- clinoenstatite (MgSiO₃) (No. 14), +0.8% equibiaxial strain in (010): DFT (r2SCAN) lattice constant a 9.450 Å, lattice constant b 8.758 Å, lattice constant c 5.207 Å, density 3.180 g/cm³, mean distance to the nearest neighbour 1.695 Å, shortest distance from O to its first shell of neighbours 1.590 Å; vs expt.: MgSiO3 (P21/c): a = 9.619, b = 8.832, c = 5.177 Å (on the paper's own axes); unstrained MgSiO3 (clinoenstatite, P21/c): density 3.21 g/cm³ (typical value for natural mineral)
- CuScO₂ (No. 194), lattice parameters set to CuInO₂ values: HSEsol computed smallest direct gap 3.837 eV; vs expt.: unstrained CuScO2 (3-layer polytype, R-3m): optical gap 3.88 eV (powder, UV-vis absorption spectra)
- RuPtAgAl (No. 215): DFT-PBEsol formation energy -0.14 eV/atom
- phenacite-type Ge₃N₄: DFT (LDA) volume 12.3 Å³/atom
- ordered Ge₂.₅Si₁.₅C (No. 8): DFT (LDA) density of states within about 0.2 eV of the Fermi level 0.061 states/eV per atom
- SbVS₄ (No. 187): PBE+D3(BJ) density 4.327 g/cm³, mean distance to the nearest neighbour 2.504 Å, lattice constant a 3.343 Å, lattice constant c 11.93 Å, mean distance from the S site to its 3 nearest neighbours 2.504 Å
- Sr₂ZrRuO₆ (No. 123), P = 10 GPa: MACE-MPA-0 (machine-learned potential) volume 13.0 Å³/atom
- Co2NiAl (Pmmm): DFT (LDA) net magnetic moment 0.60 μB/atom
- AgLiTe (Pnma): DFT-PBEsol formation energy -0.46 eV/atom
- AgCu₂Ti₂ (No. 160): PET-OMat-S (machine-learned potential) formation energy 0.10 eV/atom
- Li₂CuAlN₂ (No. 31): revPBE density of states within about 0.4 eV of the Fermi level 0.034 states/eV per atom
- YNi₂CAs (No. 63): DFT-PBE lattice constant a 3.678 Å, lattice constant b 11.13 Å, lattice constant c 6.850 Å